{"formula": "Al7 As6 P1", "sg": "R3m", "xc": "PET-MAD-S 1.6 (machine-learned potential)", "mean atomic volume [Å³/atom]": 23}
{"formula": "K3BiAs6Se12", "sg": "P-3", "xc": "PBEsol+D3(BJ)", "theoretical direct gap Eg,dir [eV]": 1.481}
{"formula": "Co2 Cr2 Ga1 Ir2 Si1", "sg": "P-4m2", "xc": "DFT-PBEsol", "formation energy [eV atom⁻¹]": -0.3}
{"formula": "rock-salt KBr", "sg": "Fm-3m", "case": "-3% uniaxial strain along [111]", "xc": "DFT-HSE06", "theoretical direct gap Eg,dir [eV]": 5.498, "observed": "unstrained KBr (Fm-3m): band gap 7.4 eV"}
{"formula": "Lu2OS2", "sg": "P21/c", "xc": "DFT-r2SCAN", "mean atomic volume [Å³/atom]": 18}
{"formula": "Ga1 Li1 S4 Zn2", "sg": "I-42m", "case": "-1.6% biaxial strain in the (100) plane", "xc": "DFT-PBEsol", "theoretical E_gap [eV]": 2.5}
{"formula": "Al8P2As4BiSb", "sg": "I-42m", "xc": "DFT-PBEsol", "remark": "doubtful", "directionally averaged hole effective mass (harmonic mean) [m₀]": 0.378}
{"formula": "Bi4 Cd5 Sr1", "sg": "P-3m1", "case": "+0.5% uniaxial strain along [11-20]", "xc": "DFT-HSE06", "density of states within about 0.2 eV of the Fermi energy [states/eV per atom]": 0.181}
{"formula": "Bi1 Ca2 Cd1 P1", "sg": "Cmc21", "case": "-2.25% uniaxial strain along [100]", "xc": "GAM", "mean atomic volume [Å³/atom]": 28}
{"formula": "ordered Ba0.5Ca0.5AgAs", "sg": "P-3m1", "case": "+1.5% uniaxial strain along [11-20]", "xc": "PET-OMat-S (machine-learned potential)", "mean atomic volume [Å³/atom]": 26}
{"formula": "As4 Ge1 S8", "sg": "F-43m", "case": "at 3 GPa", "xc": "rSCAN", "optical absorption threshold at 10 per micron [eV]": 1.874, "optical reflectivity at a wavelength of 589 nm [%]": 39.20, "refractive index at 589 nm": 4.177, "extinction coefficient at 589 nm": 0.823, "refractive index at 193 nm": 1.684, "extinction coefficient at 193 nm": 2.210}
{"formula": "Co1 Fe6 Mn3 Ni6", "sg": "I4mm", "xc": "MACE-MPA-0 (machine-learned potential)", "mean atomic volume [Å³/atom]": 12}
{"formula": "Cd5 Mg1 S3 Te3", "sg": "Cm", "xc": "mTASK", "effective mass of electrons [m₀]": 0.21}
{"formula": "ordered Ga0.5Al0.5Te", "sg": "I4/mcm", "case": "on the lattice of GaAlSe2", "xc": "DFT-PBEsol", "density of states within about 0.2 eV of the Fermi energy [states/eV per atom]": 0.060}
{"formula": "Ga1 Sb1 Se1", "sg": "Cm", "case": "at 1 GPa", "xc": "DFT-HSE06", "theoretical E_gap [eV]": 1.7}
{"formula": "Cr1 N7 Ti5 Zr1", "sg": "R3m", "xc": "DFT-r2SCAN", "remark": "doubtful: it includes the strain energy of another functional's geometry", "formation energy [eV atom⁻¹]": -1.8}
{"formula": "Hg1 I2 Pb2 S2", "sg": "C2/m", "xc": "DFT-HSE06", "theoretical E_gap [eV]": 2.8}
{"formula": "cobalt titanate (CoTiO3)", "sg": "Pnma", "xc": "DFT-r2SCAN", "magnetic moment [μ_B/atom]": 0.6}
{"formula": "Ca2 Cu1 Fe1 O4", "sg": "C2/m", "case": "at 4.5 GPa", "xc": "DFT-r2SCAN", "remark": "doubtful: the gap is so narrow that the bands may be crossed or inverted", "theoretical direct gap Eg,dir [eV]": 0.171}
{"formula": "Ni1 P3 Rh4 Sr2", "sg": "P-4m2", "xc": "DFT-PBEsol", "density of states within about 0.2 eV of the Fermi energy [states/eV per atom]": 0.748, "spin polarization near EF [%]": 0.07, "largest atomic spin magnetic moment [μ_B]": 0.148}
{"formula": "Ni1 Pt1 Ru4", "sg": "P3m1", "xc": "r2SCAN+rVV10", "density of states within about 0.2 eV of the Fermi energy [states/eV per atom]": 0.933}
{"formula": "Pt2Se3", "sg": "R-3m", "xc": "rev-vdW-DF2", "formation energy [eV atom⁻¹]": -0.3}
{"formula": "SrBi2SnO6", "sg": "R3", "case": "-1.6% biaxial strain in the (10-10) plane", "xc": "DFT-HSE06", "theoretical direct gap Eg,dir [eV]": 4.411, "strain energy per atom [meV/atom]": -15.28, "mean in-plane stress (negative in compression) [GPa]": 0.302}
{"formula": "C4H3Cl2NS", "sg": "P21/c", "xc": "TASK", "effective mass of electrons [m₀]": 2.69}